First-principles data

GGA-PBEsol run on In₂AgNaS₄ (space group #12), external pressure of 2 GPa finished: cell parameter a = 14.48 Å, lattice constant b = 3.725 Å, unit cell dimension c = 6.407 Å, ρ = 5.198 g/cm^3, average nearest-neighbour interatomic distance = 2.640 Å, minimum first-shell distance around Na = 2.782 Å
GGA-PBEsol run on TiWO₄ (space group #65), under uniaxial strain of +1.6% in the [010] direction finished: cell parameter a = 6.637 Å, lattice constant b = 6.969 Å, unit cell dimension c = 2.822 Å, ρ = 7.525 g/cm^3, average nearest-neighbour interatomic distance = 1.981 Å, minimum first-shell distance around W = 1.957 Å
GGA-PBE run on AlMnO₃ (space group #2), (001)-plane biaxial strain: +1.2% finished: cell parameter a = 4.871 Å, lattice constant b = 5.006 Å, unit cell dimension c = 5.172 Å, ρ = 4.402 g/cm^3, average nearest-neighbour interatomic distance = 1.884 Å, minimum first-shell distance around Mn = 1.879 Å
GGA-PBE run on SnGe (space group R-3m) finished: cell parameter a = 4.390 Å, unit cell dimension c = 21.50 Å, ρ = 5.311 g/cm^3, average nearest-neighbour interatomic distance = 2.595 Å, minimum first-shell distance around Ge = 2.501 Å, longest center-to-vertex distance in the Ge coordination polyhedron = 2.689 Å
GGA-PBEsol run on V₃HfO₈ (space group #47), (001)-plane biaxial strain: +1.5% finished: cell parameter a = 3.002 Å, lattice constant b = 6.628 Å, unit cell dimension c = 6.504 Å, ρ = 5.893 g/cm^3, average nearest-neighbour interatomic distance = 1.954 Å, minimum first-shell distance around V = 1.915 Å
GGA-PBEsol run on SnSi4C5 (space group Cm), -1% uniaxial strain along [010] finished: cell parameter a = 10.53 Å, lattice constant b = 3.135 Å, unit cell dimension c = 7.790 Å, ρ = 4.311 g/cm^3, average nearest-neighbour interatomic distance = 1.902 Å, minimum first-shell distance around C = 1.854 Å
GGA-PBE run on Y3Fe6Al2 (space group Im-3m) finished: cell parameter a = 9.013 Å
GGA-PBE run on V₄TaHf (space group #166) finished: cell parameter a = 5.085 Å, unit cell dimension c = 25.42 Å, ρ = 9.859 g/cm^3, average nearest-neighbour interatomic distance = 2.670 Å, minimum first-shell distance around V = 2.511 Å, longest center-to-vertex distance in the V coordination polyhedron = 3.146 Å
GGA-PBEsol run on Ti₅Zr (space group #187) finished: cell parameter a = 2.943 Å, unit cell dimension c = 14.13 Å, ρ = 5.179 g/cm^3, average nearest-neighbour interatomic distance = 2.835 Å, minimum first-shell distance around Ti = 2.807 Å, longest center-to-vertex distance in the Ti coordination polyhedron = 3.066 Å
GGA-PBE run on Fe₁₀V₂Nd (space group #71) finished: cell parameter a = 4.673 Å, lattice constant b = 8.519 Å, unit cell dimension c = 8.590 Å
GGA-PBEsol run on GeSi3C3Sn (space group Cm) finished: cell parameter a = 6.787 Å, lattice constant b = 6.881 Å, unit cell dimension c = 5.757 Å, ρ = 4.677 g/cm^3, average nearest-neighbour interatomic distance = 1.999 Å, conventional unit cell angle β = 124.6 °
GGA-PBE run on wurtzite beryllium sulphide, external pressure of 5 GPa finished: cell parameter a = 3.383 Å, unit cell dimension c = 5.579 Å, ρ = 2.467 g/cm^3, average nearest-neighbour interatomic distance = 2.076 Å, minimum first-shell distance around S = 2.076 Å, longest center-to-vertex distance in the S coordination polyhedron = 2.085 Å [observed: BeS (cubic, F-43m) at ambient pressure: density = 2.36 g/cm³ (298 K)]
GGA-PBEsol run on Al₅P₄As (space group #82), (001)-plane biaxial strain: -2% finished: cell parameter a = 8.540 Å, unit cell dimension c = 5.623 Å, ρ = 2.703 g/cm^3, average nearest-neighbour interatomic distance = 2.362 Å, minimum first-shell distance around P = 2.353 Å, longest center-to-vertex distance in the P coordination polyhedron = 2.359 Å
GGA-PBE run on Zn₄PbSe₅ (space group #139), external pressure of 1.5 GPa finished: cell parameter a = 3.969 Å, unit cell dimension c = 27.04 Å, ρ = 6.733 g/cm^3, average nearest-neighbour interatomic distance = 2.614 Å, minimum first-shell distance around Pb = 2.807 Å, longest center-to-vertex distance in the Pb coordination polyhedron = 2.930 Å
GGA-PBE run on Ni₅Fe₆Cr₆Tb₂ (space group #166) finished: cell parameter a = 8.396 Å, unit cell dimension c = 12.32 Å
GGA-PBEsol run on ZnCu₆Ge (space group #187), (0001)-plane biaxial strain: +0.8% finished: cell parameter a = 5.199 Å, unit cell dimension c = 4.167 Å, ρ = 8.841 g/cm^3, average nearest-neighbour interatomic distance = 2.564 Å, minimum first-shell distance around Ge = 2.578 Å, longest center-to-vertex distance in the Ge coordination polyhedron = 2.599 Å
r2SCAN meta-GGA run on Ti2V2Si3Ge (space group Pm), +1.2% uniaxial strain along [100] finished: cell parameter a = 4.965 Å, lattice constant b = 3.632 Å, unit cell dimension c = 6.336 Å, ρ = 5.154 g/cm^3, average nearest-neighbour interatomic distance = 2.466 Å, minimum first-shell distance around Ti = 2.514 Å
GGA-PBE run on Na4SiGeO6 (space group Cm), at 3 GPa finished: cell parameter a = 6.154 Å, lattice constant b = 10.68 Å, unit cell dimension c = 4.857 Å, ρ = 3.003 g/cm^3, average nearest-neighbour interatomic distance = 1.879 Å, minimum first-shell distance around Na = 2.261 Å
GGA-PBEsol run on octalithium plumbate (Li₈PbO₆) (space group #148) finished: cell parameter a = 5.535 Å, unit cell dimension c = 15.64 Å, ρ = 4.305 g/cm^3, average nearest-neighbour interatomic distance = 1.930 Å, minimum first-shell distance around Li = 1.876 Å, longest center-to-vertex distance in the Li coordination polyhedron = 2.122 Å [observed: a = 5.543, c = 15.63 Å (diffraction)]
r2SCAN meta-GGA run on SnCsCl₂Br perovskite (space group #123), (001)-plane biaxial strain: +3% finished: cell parameter a = 5.736 Å, unit cell dimension c = 5.808 Å, ρ = 3.497 g/cm^3, average nearest-neighbour interatomic distance = 3.113 Å, minimum first-shell distance around Br = 2.904 Å, longest center-to-vertex distance in the Br coordination polyhedron = 2.904 Å
GGA-PBEsol run on Bi₃Sr₅ (space group #193), under uniaxial strain of +1.5% in the [112̄0] direction finished: cell parameter a = 9.656 Å, unit cell dimension c = 7.379 Å, ρ = 5.885 g/cm^3, average nearest-neighbour interatomic distance = 3.363 Å, minimum first-shell distance around Sr = 3.304 Å, longest center-to-vertex distance in the Sr coordination polyhedron = 4.142 Å [observed: unstrained Bi3Sr5 (Mn5Si3 type, P63/mcm): a = 9.63, c = 7.63 Å (X-ray diffraction), density = 5.77 g/cm³ (X-ray diffraction)]
GGA-PBEsol run on delta′-dititanium nitride (space group #141), (001)-plane biaxial strain: -2.4% finished: cell parameter a = 4.008 Å, unit cell dimension c = 8.896 Å, ρ = 5.101 g/cm^3, average nearest-neighbour interatomic distance = 2.012 Å, minimum first-shell distance around N = 2.012 Å, longest center-to-vertex distance in the N coordination polyhedron = 2.048 Å [observed: unstrained Ti2N (P42/mnm): density = 4.913 g/cm³ (X-ray density); unstrained Ti2N (delta', ThSi2 type, I41/amd): a = 4.198, c = 8.591 Å (298 K, composition about 38 at.% N)]
GGA-PBEsol run on Cd₇S₅Se₂ (space group #119) finished: cell parameter a = 4.179 Å, unit cell dimension c = 41.28 Å, ρ = 5.091 g/cm^3, average nearest-neighbour interatomic distance = 2.545 Å, minimum first-shell distance around S = 2.531 Å, longest center-to-vertex distance in the S coordination polyhedron = 2.535 Å
GGA-PBE run on GaAlYLaO₆ (space group #146), (0001)-plane biaxial strain: +3% finished: cell parameter a = 5.620 Å, unit cell dimension c = 13.01 Å, ρ = 5.884 g/cm^3, average nearest-neighbour interatomic distance = 2.046 Å, minimum first-shell distance around La = 2.418 Å, longest center-to-vertex distance in the La coordination polyhedron = 2.418 Å
r2SCAN meta-GGA run on TiHfZrSr₃O₉ (space group #38) finished: cell parameter a = 4.065 Å, lattice constant b = 5.732 Å, unit cell dimension c = 17.25 Å, ρ = 5.987 g/cm^3, average nearest-neighbour interatomic distance = 2.135 Å, minimum first-shell distance around Ti = 1.937 Å
GGA-PBEsol run on ZrSnS4, sheet finished: cell parameter a = 3.629 Å, lattice constant b = 6.374 Å, average nearest-neighbour interatomic distance = 2.546 Å, distance between the outermost atomic planes = 2.929 Å, minimum first-shell distance around Zr = 2.543 Å, longest center-to-vertex distance in the Zr coordination polyhedron = 2.605 Å
r2SCAN meta-GGA run on SnAgCu₂ (space group #225) finished: cell parameter a = 6.304 Å, ρ = 9.375 g/cm^3, average nearest-neighbour interatomic distance = 2.730 Å, minimum first-shell distance around Ag = 2.730 Å, longest center-to-vertex distance in the Ag coordination polyhedron = 2.730 Å
GGA-PBE run on Ho2NiS4 (space group Pnma) finished: cell parameter a = 11.33 Å, lattice constant b = 3.696 Å, unit cell dimension c = 13.53 Å
GGA-PBEsol run on elpasolite Rb2KScF6 (space group Fm-3m) finished: cell parameter a = 9.001 Å, ρ = 3.361 g/cm^3, average nearest-neighbour interatomic distance = 2.292 Å [observed: a = 9.019 Å (300 K, diffraction)]
GGA-PBEsol run on cubic perovskite potassium niobium oxide finished: cell parameter a = 3.984 Å, ρ = 4.728 g/cm^3, average nearest-neighbour interatomic distance = 2.157 Å, closest interatomic contact involving niobium = 1.992 Å [observed: a = 4.02 Å (E2_1 (perovskite type), listed as cubic, diffraction), density = 4.634 g/cm³ (cubic perovskite, calculated from crystal structure)]
GGA-PBEsol run on MnNa₂GeS₄ (space group #121), (110)-plane biaxial strain: -2.4% finished: cell parameter a = 7.109 Å, unit cell dimension c = 6.063 Å, ρ = 3.274 g/cm^3, average nearest-neighbour interatomic distance = 2.435 Å, minimum first-shell distance around S = 2.232 Å, longest center-to-vertex distance in the S coordination polyhedron = 2.406 Å
GGA-PBEsol run on Ga₂PAs (space group #8) finished: cell parameter a = 13.00 Å, lattice constant b = 3.924 Å, unit cell dimension c = 6.792 Å, ρ = 4.777 g/cm^3, average nearest-neighbour interatomic distance = 2.378 Å, conventional unit cell angle β = 100.1 °